First-principles data

Formula	Symmetry	System	Method	Remark	Result	lab value
charge-compensated Yb-doped tetragonal HfO₂ (P42/nmc) with Yb on 18.8% of cation sites and vacancies on 4.69% of O sites	-	relaxed lattice parameters and positions (zero stress), one Hf₂₆Yb₆O₆₁ SQS, no configurational averaging	r²SCAN+rVV10	the tetragonal cell is distorted, and is tetragonal only on average; nearer to cubic than to tetragonal	average Bader charge of Yb 2.23 e; average Bader charge of Hf 2.73 e; average Bader charge of O -1.38 e	-
amorphous InGaZnO₄ surface at a coverage of 6.9 OH per nm²	-	I atom (bonded to Si; accepting an H bond from O) of intact adsorbed SiH2I2, θ = 0.86 nm⁻²	r²SCAN ΔSCF on r²SCAN+rVV10 geometries	not checked against measurements; one small patch, and a learned potential made the glass; the surface is metastable, as it has a lower form; at best metastable, as a reacted form is lower	I 3d5/2 binding energy shift relative to I bonded to Si in gas-phase SiH₂I₂ -1.23 eV; initial-state I 3d5/2 chemical shift referenced to Si-bonded I in the free SiH₂I₂ molecule -0.20 eV; final-state relaxation contribution to the I 3d5/2 chemical shift from iodine bonded to silicon in the free SiH₂I₂ molecule -1.03 eV	-
amorphous In₂O₃ (a-In₂O₃)	-	In atom (bonded to 6 O; 2.85 Å from the defect) at interstitial H (charge -1; as a hydroxyl; nearest metals In at 2.3 Å, In at 2.6 Å, In at 2.7 Å, In at 2.8 Å and In at 3.0 Å)	HSE06 on r²SCAN geometries	such values missed their lab check, which had only other elements; a learned potential made the glass; it may ionize in a larger cell; metals trap two of the electrons, and in HSE06 such forms are almost never as stable as charge +1; includes a lasting rearrangement of the glass	¹¹⁵In NQCC (C_Q) 341 MHz	-
Tl₁₁Cd₂Cs₅	Amm2	relaxed using the r2SCAN functional, a the shortest axis and b the longest	r²SCAN with spin–orbit coupling + Boltzmann transport with a constant mean free path	the same calculation in r2SCAN missed its lab check; so anisotropic that a polycrystal's value can lie far from the mean	ordinary Hall effect (OHE) coefficient in a weak a-axis magnetic field at 295 K (negative for electrons) 154 ×10⁻¹⁰ m³/C; ordinary Hall coefficient for B ∥ b and ωcτ ≪ 1 at 295 K (RH < 0 for electrons) 135 ×10⁻¹⁰ m³/C; weak-field ordinary Hall constant at 295 K for a c-axis field (positive if hole-like) 109 ×10⁻¹⁰ m³/C; directional mean of the ordinary Hall coefficient for ωcτ ≪ 1 at 295 K (RH < 0 for electrons) 133 ×10⁻¹⁰ m³/C	-
gaseous Ru(CO)4(PMe3)	-	name: tetracarbonyl(trimethylphosphine)ruthenium	B2GP-PLYP-D3(BJ)//ωB97X-D3(BJ)	not checked against measurements; the ion is at best metastable	vertical detachment energy of the anion 1.44 eV	-
isolated V⁰–La⁰ atom pair	-	lowest-energy state found, with respect to the isolated atoms	scalar-relativistic MP2	not checked against measurements; less sure, as one determinant describes the pair poorly; far from CCSD(T), as second order isn't enough	V(r = 1.8 Å) -1.172 eV	-
P42/nmc tetragonal HfO₂ containing 6.25% aluminum and 6.25% niobium on the metal sites	-	epitaxial constraint: polar phase (001), biaxial strain 0%, orientation of lowest energy for this phase, 1 SQS, Hf₂₈Al₂Nb₂O₆₄	HSE06 on r²SCAN+rVV10 geometries	not checked against measurements; the tetragonal cell is distorted, and is tetragonal only on average	calculated VBM–CBM gap (counting any defect levels) 4.75 eV	-
amorphous SiO2 with 4.1 OH per nm²	-	reaction O-H* + Si2H6 → O-SiH3* + SiH4 (first ligand exchange), 1.45 nm² cell	transition-state theory on rev-vdW-DF2//r²SCAN+rVV10	r2SCAN+rVV10 missed its lab check on barriers; one patch of a glass that a learned potential made	log k (base 10, s⁻¹) referenced to the adsorbed state, T = 300 °C -3.9; log k (base 10, s⁻¹) referenced to the adsorbed state, T = 400 °C -1.6	-
Li2AgAl	F-43m	-	DFT (PBEsol)	-	unit cell dimension a 6.226 Å	a = 6.35 Å (diffraction)
Ru(0001) fully covered with fcc-site H	-	C atom (in C9H24NO3Si, which has no bond to the surface; bonded to 2 H and 2 C) of reacted (3-aminopropyl)triethoxysilane (turned into C9H24NO3Si (with H from the slab, with no bond to the surface)), θ = 0.63 nm⁻²	r²SCAN ΔSCF on r²SCAN+rVV10 geometries	its lab check passed, but had no case like this; other products may be lower; the hole is probably overscreened in this small cell	C 1s core-electron binding energy (CEBE) from EF on a scale anchored to one measured line 286.12 eV	-
H-passivated Si(100)-2×1 surface made up of H–Si–Si–H dimers	-	band of the rock of CH3 bonded to C (mixed with the N-C stretch of CH3 bonded to N; the lower in wavenumber of 2 such; one mode per cell) at the reacting site after the step Si-H* + Hf(NEtMe)4 → Si-NEtMe* + HfH(NEtMe)3, 1.2 nm² per periodic cell	DFT (PBEsol)	not checked against measurements; the product may have lower forms; rough, from few k-points	infrared intensity per cell, sum of the two in-plane polarizations 63 km/mol	-
the gas-phase dissociation TaI4 → TaI3 + I	-	-	CCSD(T)//ωB97X-D3(BJ)	not checked against measurements; includes a large, rough spin-orbit shift; a ground state's spin is unsure	bond cleavage energy at 0 K 3.05 eV	-
thermal atomic layer deposition of Ir on Ir(211) from Ir(acac)(CO)₂ and HCOOH, with the metal precursor dosed first	-	doses: 10 Pa for 2 s then 100 Pa for 10 s, with 5 s purges, acac: acetylacetonate	a mean-field microkinetic model on rev-vdW-DF2 (worse than guessing on published processes)	this model missed its lab check; every site acts as a step edge in the model; the precursor already loosens a ligand as it lands; the model has no sink for the precursor's carbon, so any that stays limits growth; no growth of Ir, with solid C favoured; that may be false, as this functional puts deposition too far uphill; not yet steady	net growth per cycle (GPC) of Ir at 200 °C 0.016 atoms/nm²	-
5-layer stack of BN in Ab Bc Cb Ba Ab stacking	-	sites labeled bottom to top, uppercase for anions and lowercase for cations	rev-vdW-DF2	not checked against measurements	E_VBM − E_vac (top side) -5.757 eV; E_CBM w.r.t. the vacuum above the top surface -1.748 eV	-
hafnon (hafnium orthosilicate)	-	Si-site vacancy (V_Si), charge +1, spin 3/2, about Cs symmetry, nucleus: Si with 4 O at 1.63 Å, 3.69 Å from the atom with the most spin	HSE06 hybrid DFT	this charge is never the stable one; a lower, rearranged state exists; the state is in doubt; the ground state is unsure; the isotropic part lacks core polarization	smallest-magnitude principal value of the ²⁹Si hyperfine tensor -6.82 MHz; intermediate-magnitude principal value of the ²⁹Si hyperfine tensor -6.86 MHz; ²⁹Si HF tensor principal value Aii (largest in magnitude) -9.78 MHz	-
HF₂⁻ attack on SiCl₃-Cl in water leading to Si–Cl cleavage	-	associative pathway, 3 additional explicit waters, etchant concentration 1 mol/L	ωB97M-V/C-PCM//B3LYP-D4	this method missed its lab check	free energy of the pre-reaction complex with respect to the isolated reactants at 25 °C 37.3 kJ mol⁻¹; Gibbs energy of activation Δ‡G for TS1 measured from the isolated reactants (formation of the Si-F bond, 25 °C) 46.2 kJ mol⁻¹; Gibbs energy of the addition intermediate at 25 °C measured from the isolated reactants -26.6 kJ mol⁻¹; Gibbs energy at 25 °C of the second transition state, where the silicon–chlorine bond breaks, referenced to infinitely separated reactants -18.7 kJ mol⁻¹; ΔG of the product complex vs. separated reactants (25 °C) -83.9 kJ mol⁻¹	-
GeAsSe	Pnna	C on Se's site	HSE06 hybrid DFT	this charge state isn't settled	closest carbon–germanium distance, charge state +1 1.93 Å; distance of the C atom from the lattice site, charge +1 1.41 Å; closest carbon–germanium distance, charge state 0 1.94 Å; distance of the C atom from the lattice site, charge 0 1.26 Å; closest carbon–arsenic distance, charge state -1 1.95 Å; distance of the C atom from the lattice site, charge -1 1.21 Å	-
dissociative electron attachment to gas-phase LuOF yielding F⁻ and LuO	-	-	CCSD(T)//ωB97X-D3(BJ)	not checked against measurements	reaction threshold energy from thermochemistry at 0 K 2.34 eV	-
CuAl2	I4/mcm	N migration by the interstitial mechanism	RPBE on rescaled r²SCAN geometries	not checked against measurements	diffusion barrier along [001] without ZPE correction 1.51 eV; migration energy Em along [001] including r2SCAN ZPE 1.47 eV	-
wurtzite-type AlN with boron on 16.7% of the cation sites, segregated to every second (0001) plane	-	zero stress, Al₄₀B₈N₄₈ supercell, lowest-energy unconstrained polarization switching path found for 48 formula units	r²SCAN+rVV10	-	volume per cation at the transition state 19.93 Å3; lattice parameter ratio c/a of the transition-state structure 1.612; calculated VBM–CBM gap (at the transition state) 4.16 eV	-
diamond-cubic Ge	Fd-3m	Ga on Ge's site next to P on Ge's site, at the measured lattice, charge 0, C3v symmetry	DFT (PBEsol)	-	average distance between the defect P and its 3 neighbouring Ge atoms in a supercell of 64 lattice sites sampled at a single k-point 2.405 Å	-
NiAs-type SnIr	-	monocrystalline with (101̄1) top facet, current flow in the plane of that facet and normal to [1̄21̄0], zero surface specularity	r²SCAN + a Boltzmann size-effect model	not checked against measurements; its bulk resistivity comes from a calculation that missed its lab check	resistivity of a 5 nm wide square wire at 295 K 45.5 μΩ-cm; resistivity of a 10 nm wide square wire at 295 K 29.6 μΩ-cm; resistivity of a 20 nm wide square wire at 295 K 21.4 μΩ-cm	-
rhodium monosilicide	P2₁3	complex of one Si atom on an Rh site and one Rh vacancy	PBEsol + transition-state theory with r²SCAN vibrations	the same calculation in r2SCAN missed its lab check on diffusion in compounds; a lower path may exist	log10(D_defect / cm² s⁻¹) at 300 °C -25.6	-
MoI₄* → MoI₃* + I* on the Mo/Si-terminated (110) surface of tetragonal MoSi₂	-	-	rev-vdW-DF2	this method missed its lab check; the saddle has no imaginary mode on a rigid slab	ETS − EIS, with the adsorbed reactant as initial state 0.53 eV; transition-state energy referenced to the vapour-phase reactant -5.55 eV	-